BaPbHf2O6 (space group P4/mmm) | DFT (PBEsol) | a: 4.132 Å | lattice parameter c: 8.259 Å | density ρ: 9.392 g cm⁻³ | avg. NN distance rNN: 2.231 Å | shortest center-to-vertex distance in the O coordination polyhedron: 2.043 Å | distance from O to its farthest first-shell neighbor: 2.087 Å
Al2AsSb (space group P-4m2), -3% uniaxial strain along [100], other dimensions held | DFT (PBEsol) | avg. NN distance rNN: 2.503 Å | shortest center-to-vertex distance in the Al coordination polyhedron: 2.464 Å | distance from Al to its farthest first-shell neighbor: 2.611 Å
ScCo6AsP3 (space group P-6m2, No. 187) | DFT (PBE) | density of electronic states g(E) within roughly 0.4 eV on either side of the Fermi level: 0.695 states/eV per atom
Ca3AsSb (space group Pmm2, No. 25) | GW (G0W0 from PBE) | calculated smallest valence-to-conduction band gap at the same k-point: 1.592 eV
RbVMnO6 (space group Imma), +1.5% biaxial strain in the (100) plane | DFT-LDA | calculated band gap: 0.00 eV
Cs2TaNbO6 (space group Fm-3m, No. 225) | DFT (PBE) | ν (Hill average): 0.225 | longitudinal sound velocity vl (polycrystalline): 6.588 km s⁻¹ | polycrystalline shear wave velocity: 3.925 km s⁻¹ | θD from elastic constants: 533.9 K
La2LuScO6 (space group P-6m2, No. 187) | DFT (PBEsol) | directional harmonic mean hole mass ⟨1/mh*⟩⁻¹: 2.249 m_0 | G_VRH: 60.94 GPa | Young's modulus (Voigt–Reuss–Hill average): 160.2 GPa | stiffness matrix element C11: 226.4 GPa | stiffness matrix element C12: 121.4 GPa
La2YAlO6 (space group Fm-3m, No. 225) | LAK | atomic volume: 13.3 Å^3/atom
Na4SbCoO5 (space group Cmcm, No. 63) | PBE+U | atomic volume: 14.1 Å^3/atom
WMoSe3Te (space group P3m1, No. 156), at 3 GPa | PBE+D3(BJ) | calculated smallest valence-to-conduction band gap at the same k-point: 1.310 eV
AlIn3As4 (space group P-43m, No. 215) | WC | atomic volume: 26.6 Å^3/atom
HfSnS2Se2, two-dimensional structure, +3% biaxial strain in its plane | r2SCAN meta-GGA (remark: doubtful) | electron affinity χ: 6.13 eV
Bi2CSe (space group Cm, No. 8) | SevenNet-l3i5 (machine-learned potential) (remark: doubtful: this method may have relaxed the cell to another structure than the given one) | atomic volume: 22.2 Å^3/atom
Mo2SSe3, two-dimensional structure | r2SCAN meta-GGA (remark: doubtful) | IP: 5.51 eV
GaAlN2 (space group Cm, No. 8), +1% biaxial strain in the (010) plane | DFT (PBE) | a: 11.77 Å | unit cell dimension b: 3.156 Å | lattice parameter c: 5.545 Å | density ρ: 4.560 g cm⁻³ | avg. NN distance rNN: 1.926 Å | shortest center-to-vertex distance in the Ga coordination polyhedron: 1.961 Å
wurtzite GaAs (space group P63mc) | r2SCAN meta-GGA (remark: without LO-TO splitting) | highest-frequency Γ mode without LO–TO splitting: 271 cm⁻¹; vs measured: GaAs (P63mc): highest zone-centre phonon = 267 cm⁻¹ (nanostructure, Raman scattering at room temperature)
Ti6ZnSb (space group P-6m2), at 7.5 GPa | DFT (PBEsol) | density of electronic states g(E) within roughly 0.2 eV on either side of the Fermi level: 0.827 states/eV per atom
Zn3Ge2 (space group P4/mbm, No. 127) | r2SCAN meta-GGA | atomic volume: 17.4 Å^3/atom
wurtzite MgTe | RPBE | calculated smallest valence-to-conduction band gap at the same k-point: 2.544 eV; vs measured: band gap = 3.49 eV (β, wurtzite, direct)
H2TaNbO6 (space group R3, No. 146) | LAK | calculated band gap: 2.95 eV
PbSi5N8 (space group R-3m) | DFT (PBE) | stiffness matrix element C33: 460.1 GPa | stiffness matrix element C44: 172.5 GPa
Nb2AsP (space group Cm, No. 8), -4.5% uniaxial strain along [100], other dimensions held | r2SCAN meta-GGA | density of electronic states g(E) within roughly 0.4 eV on either side of the Fermi level: 0.221 states/eV per atom | E_strained − E_unstrained: 31.16 meV per atom | uniaxial stress (tension positive): -13.51 GPa
SiSn (space group P6_3mc, No. 186), started as P63mc (form 1) | PET-MAD-S 1.6 (machine-learned potential) | formation enthalpy: 0.17 eV atom⁻¹
HfSSe (space group R3m, No. 160), -1% uniaxial strain along [1-100] | DFT-LDA (remark: doubtful: the gap is so narrow that the bands may be crossed or inverted) | calculated smallest valence-to-conduction band gap at the same k-point: 0.131 eV